Simulation summary

In2Al3P2As3 in C2; DFT-HSE06; heat of formation -0.54 eV/atom
K2MnCl6 in Fm-3m; DFT-PBEsol; volume 24.5 Å^3/atom; vs observed: volume = 24.92 Å³/atom (diffraction)
trigonal InAl3As2Sb2 in P3m1, #156, (11-20) facet, 4.2 Å film; HSE03 (remark: doubtful: it includes the strain energy of another functional's geometry); E_surf 0.41 J/m^2
tetragonal CoPt4Pd in P4/mmm, #123, (110) facet, 5.8 Å film; DFT-PBEsol; net magnetization 0.52 Bohr magnetons per atom